{"formula": "RbMg3ZnPAs2", "sg": "Pmm2", "case": "lattice fixed to that of CsMg3ZnPAs2", "xc": "SCAN0", "calculated minimum direct energy gap [eV]": 2.670}
{"formula": "SrZnB2O5", "sg": "C2", "xc": "DD-PBE0", "calculated minimum direct energy gap [eV]": 7.798}
{"formula": "Cu2SbPS8", "sg": "C2", "xc": "HSE06+D3(BJ)", "calculated minimum direct energy gap [eV]": 1.776}
{"formula": "alpha-cristobalite SiO2", "case": "+1% (001) biaxial strain", "xc": "LDA", "calculated minimum direct energy gap [eV]": 5.388, "experimental value": "unstrained SiO2 (P42/mnm): optical gap 8.75 eV (single crystal, 290 K, optical absorption threshold)"}
{"formula": "AlAs", "sg": "P42/mnm", "xc": "sX-LDA", "calculated minimum direct energy gap [eV]": 1.933, "experimental value": "AlAs (F-43m): smallest direct gap 3.02 eV (at room temperature)"}
{"formula": "AgPbTeF", "sg": "P4/nmm", "xc": "HSE06", "calculated minimum direct energy gap [eV]": 2.034}
{"formula": "chalcopyrite MgSiP2", "sg": "I-42d", "case": "+2% uniaxial strain along [110]", "xc": "HSE06", "calculated minimum direct energy gap [eV]": 1.892, "experimental value": "unstrained MgSiP2 (chalcopyrite, I-42d): band gap 2.34 eV (UV-vis-NIR transmittance)"}
{"formula": "Au2MgSiSe2Te2", "sg": "C2", "case": "lattice fixed to that of Au2CdSiSe2Te2", "xc": "HSE06", "calculated minimum direct energy gap [eV]": 1.563}
{"formula": "Ba2LaBiO6", "sg": "C2/m", "case": "-4.5% [010] uniaxial strain", "xc": "PBEsol", "calculated minimum direct energy gap [eV]": 2.164, "experimental value": "unstrained Ba2LaBiO6 (monoclinic double perovskite, C2/m): optical gap 1.77 eV (powder, diffuse reflectance)"}
{"formula": "Pb4CdS5", "sg": "R-3m", "case": "on the lattice of Pb4CdSe5", "xc": "TASK", "calculated minimum direct energy gap [eV]": 1.864}
{"formula": "β-Y2Si2O7", "sg": "C2/m", "case": "-0.75% (100) biaxial strain", "xc": "PBEsol", "calculated minimum direct energy gap [eV]": 4.832}
{"formula": "YNbS4", "sg": "P2/c", "xc": "OFR2", "calculated minimum direct energy gap [eV]": 1.031}
{"formula": "AlS", "sg": "P63/mmc", "xc": "sX-LDA", "calculated minimum direct energy gap [eV]": 2.745}
{"formula": "Ga5PSb4", "sg": "Imm2", "xc": "HSE06", "calculated minimum direct energy gap [eV]": 0.737}
{"formula": "Tl2SnPbS3", "sg": "Cm", "xc": "TASK", "calculated minimum direct energy gap [eV]": 1.811}
{"formula": "InAl7As5Bi3", "sg": "R3m", "xc": "HSE06", "calculated minimum direct energy gap [eV]": 0.429}
{"formula": "BeCd4Se3Te2", "sg": "Imm2", "case": "external pressure of 1 GPa", "xc": "DD-RSH-CAM", "calculated minimum direct energy gap [eV]": 1.752}
{"formula": "CsLiZnS2", "sg": "I-4m2", "xc": "ωB97X", "calculated minimum direct energy gap [eV]": 8.418}
{"formula": "Cd3ZnTe4", "sg": "Amm2", "xc": "PBEsol", "calculated minimum direct energy gap [eV]": 0.660}
{"formula": "Ga2Si2O7", "sg": "C2/m", "xc": "HSE06", "calculated minimum direct energy gap [eV]": 5.740}
{"formula": "GaAlBSb3", "sg": "Imm2", "xc": "revM06", "calculated minimum direct energy gap [eV]": 1.921}
{"formula": "monoclinic AlNbO4", "xc": "HISS", "calculated minimum direct energy gap [eV]": 6.353}
{"formula": "Bi2SiO5", "sg": "Cmc21", "case": "under +3.6% shear between [001] and [010]", "xc": "r2SCAN", "calculated minimum direct energy gap [eV]": 3.300}
{"formula": "Cu2SiS2Te", "sg": "Imm2", "case": "external pressure of 8 GPa", "xc": "HSEsol", "calculated minimum direct energy gap [eV]": 1.926}
{"formula": "CdZn2S3", "sg": "Cc", "case": "at 4 GPa", "xc": "HSE06", "calculated minimum direct energy gap [eV]": 2.967}
{"formula": "anatase TiO2", "case": "+1.6% [001] uniaxial strain", "xc": "HSE06", "calculated minimum direct energy gap [eV]": 4.054, "strain-induced change in total energy [meV atom⁻¹]": 1.022, "longitudinal stress in uniaxial tension (+) or compression (−) [GPa]": 2.048, "experimental value": "unstrained TiO2 (anatase, I41/amd): smallest direct gap 3.5 eV"}
{"formula": "Y2ScInN4", "sg": "I4/mmm", "case": "external pressure of 9 GPa", "xc": "HSE06", "calculated minimum direct energy gap [eV]": 1.869}
{"formula": "Rb2InBiI6", "sg": "R-3", "case": "-3.6% (11-20) biaxial strain", "xc": "HISS+SOC", "remark": "doubtful: the gap is so narrow that the bands may be crossed or inverted", "calculated minimum direct energy gap [eV]": 0.080}
{"formula": "InAl3N3P", "sg": "Pm", "xc": "rMGGAC", "calculated minimum direct energy gap [eV]": 0.617}
{"formula": "Ba2TlSbO6", "sg": "I4/m", "case": "external pressure of 8 GPa", "xc": "HSE06", "calculated minimum direct energy gap [eV]": 2.010}
{"formula": "BaHfBi2O8", "sg": "C2/m", "xc": "r2SCAN", "calculated minimum direct energy gap [eV]": 0.964}
{"formula": "InGa2AlP4", "sg": "P-42m", "case": "+1% (001) biaxial strain", "xc": "MS2", "calculated minimum direct energy gap [eV]": 1.726}